Calculations on Heusler GaNbNi$_2$ (Fm-3m) with vdW-DF3-opt2 yield an average volume per atom of 13.2 Å³ per atom.
Calculations on GdO$_3$Sc (Pnma) with DFT (LDA) (remark: in its own antiferromagnetic order) yield a magnetic moment of 0.00 Bohr magnetons per atom.
As measured, C2SiTi3 (P63/mmc) has a = 3.065, c = 17.635 Å (diffraction). With DFT (LDA), we obtain for C$_2$SiTi$_3$ (P6$_3$/mmc) a length of lattice vector a of 3.021 Å and a unit-cell edge length c of 17.434 Å.
Calculations on Ba$_2$In$_2$Se$_5$ (Pbca) with rVV10 yield a formation enthalpy of -1.27 eV per atom.
Calculations on Bi12GeO20 (I23) with r2SCANh yield a formation enthalpy of -1.33 eV per atom.
With rVV10, we obtain for O$_{12}$Rb$_2$Se$_4$Zn$_3$ (P2$_1$/c) a length of lattice vector a of 14.433 Å, a lattice parameter b of 6.933 Å, a unit-cell edge length c of 14.738 Å and a β angle of 93.64 °.
When O11Pr2Te4 (C2/c) is measured, the volume is 15.30 Å³/atom (diffraction). Calculations on O$_{11}$Pr$_2$Te$_4$ (C2/c) with rVV10 yield an average volume per atom of 15.9 Å³ per atom.
Calculations on CsGdHgSe$_3$ (Cmcm) with PBE+D3 (remark: in its own antiferromagnetic order) yield a magnetic moment of 0.00 Bohr magnetons per atom.
Measurements on BaO5Si2 (Pnma) find a formation enthalpy of -2553 kJ/mol (298 K, calorimetry). With HSEsol, we obtain for orthorhombic BaO$_5$Si$_2$ a formation enthalpy of -3.12 eV per atom.
Calculations on T′-Nd2CuO4 (I4/mmm) with optB88-vdW (remark: the same as without the splitting, since it is a metal in optB88-vdW) yield a highest Γ-point phonon frequency including LO-TO splitting of 501 cm^-1.
As measured, SrGe2 (P-3m1) has a volume of 25.11 Å³/atom (diffraction). With HSE06+D3, we obtain for SrGe2 (P-3m1) an average volume per atom of 24.1 Å³ per atom.
Measurements on BaO5Tm2Zn (Pnma) find a static permittivity of 16.1 (at 9.9 GHz). Calculations on BaO$_5$Tm$_2$Zn (Pnma) with PBE+D3 yield a static ε$_r$ of 19.9.
In experiments on Al5Co2 (P63/mmc), a = 7.68, c = 7.61 Å (D8_11 type). With r2SCAN0, we obtain for Al$_5$Co$_2$ (P6$_3$/mmc) a length of lattice vector a of 7.591 Å and a unit-cell edge length c of 7.448 Å.
Measurements on MgO4W (P2/c) find a band gap of 4.06 eV (wolframite, monoclinic). With PBE0, we obtain for wolframite-type MgO$_4$W (P2/c) (structure from r2SCAN relaxation) a theoretical band gap of 5.64 eV.
Experiment gives CaO6Sr2W (P21/c) an optical gap of 3.6 eV (at room temperature, from the onset of optical absorption). Calculations on CaO$_6$Sr$_2$W (P2$_1$/c) (structure from r2SCAN relaxation) with G₀W₀@r2SCAN yield a theoretical band gap of 5.25 eV.
With rVV10, we obtain for chalcopyrite As$_2$GeMn (remark: in its own antiferromagnetic order) a magnetic moment of 0.00 Bohr magnetons per atom.